We ran r2SCAN on Y2SiO4S (Pbcm) and found that its ΔHf is -3.3 eV/atom.

We ran r2SCAN on Ho2HgO4 (C2/m) and found that its ΔHf is -2.9 eV/atom.

When Lu2CCl2 (R-3m) is calculated with r2SCAN+rVV10, the ΔHf is -1.9 eV/atom.

We ran r2SCAN on wadeite-type Rb2TiSi3O9 and found that its ΔHf is -3.0 eV/atom.

We ran r2SCAN+rVV10 on Ta2PdSe2S4 (C2/m) and found that its ΔHf is -0.9 eV/atom.

When TlAgHfCl6 (P-31c) is calculated with r2SCAN+rVV10, the ΔHf is -1.6 eV/atom.

We ran r2SCAN on Li9NS3 (Pm-3m) and found that its ΔHf is -1.2 eV/atom.

When ZnSn(BO3)2 (R-3) is calculated with r2SCAN, the ΔHf is -2.2 eV/atom.

When CaTa2O6 (C2/m) is calculated with r2SCAN, the ΔHf is -3.2 eV/atom.

We ran r2SCAN on CeMg2Si2-type BaPd2As2 and found that its ΔHf is -0.8 eV/atom.

We ran r2SCAN+rVV10 on Mg2In2Se5 (P-3m1) and found that its ΔHf is -1.0 eV/atom.

We ran r2SCAN+U on LuWO4 (I41/a) and found that its ΔHf is -2.9 eV/atom.

We ran r2SCAN on Li3OBr antiperovskite and found that its ΔHf is -1.8 eV/atom.

We ran r2SCAN on Ag4GeP10 (R3m) and found that its ΔHf is 0.0 eV/atom.

We ran r2SCAN on low-temperature covellite (CuS) and found that its ΔHf is -0.3 eV/atom. When CuS (P63/mmc) is measured, the formation enthalpy is -53.1 kJ/mol (298 K).

We ran r2SCAN on cristobalite-type PON (I212121) and found that its ΔHf is -1.3 eV/atom. As measured, PON (alloy, I-42d) has a formation enthalpy of -371.7 kJ/mol (298 K, high-temperature solution calorimetry in sodium molybdate melt).

When SnSb4Se7 (P-3m1) is calculated with r2SCAN+rVV10, the ΔHf is -0.3 eV/atom.

We ran r2SCAN on CuRhF6 (R-3) and found that its ΔHf is -1.8 eV/atom.

When NbVS5 (P21/m) is calculated with r2SCAN+rVV10, the ΔHf is -1.0 eV/atom.

When ZrMoO5 (C2/c) is calculated with r2SCAN, the ΔHf is -2.7 eV/atom.

We ran r2SCAN+U on SrNi2O4 (P21/m) and found that its ΔHf is -1.6 eV/atom.

When Ba2MgSeO6 (Fm-3m) is calculated with r2SCAN, the ΔHf is -2.2 eV/atom.

We ran r2SCAN on CsTlO2 (R-3m) and found that its ΔHf is -1.0 eV/atom.

We ran r2SCAN+rVV10 on SnClF (Pnma) and found that its ΔHf is -1.9 eV/atom.

We ran r2SCAN on Li2ZnGeO4 (Pmn21) and found that its ΔHf is -2.0 eV/atom.

We ran r2SCAN on Cs4Mg3H10 (Cmce) and found that its ΔHf is -0.3 eV/atom.

We ran r2SCAN+U on BaFe2F7 (P-1) and found that its ΔHf is -3.1 eV/atom.

We ran r2SCAN+rVV10 on AgV2F12 (P-1) and found that its ΔHf is -2.6 eV/atom.

We ran r2SCAN on Cs2Al2O(PO4)2 (P-1) and found that its ΔHf is -2.8 eV/atom.

We ran r2SCAN on Li2SO4·H2O (P21) and found that its ΔHf is -1.7 eV/atom. Measurements on it find a formation enthalpy of -414.2 kcal/mol for Li2SO4(H2O) (298 K).

When Nb2PdS6 (C2/m) is calculated with r2SCAN+rVV10, the ΔHf is -1.0 eV/atom.

When Sr2ZrO4 (Pbam) is calculated with r2SCAN, the ΔHf is -3.4 eV/atom.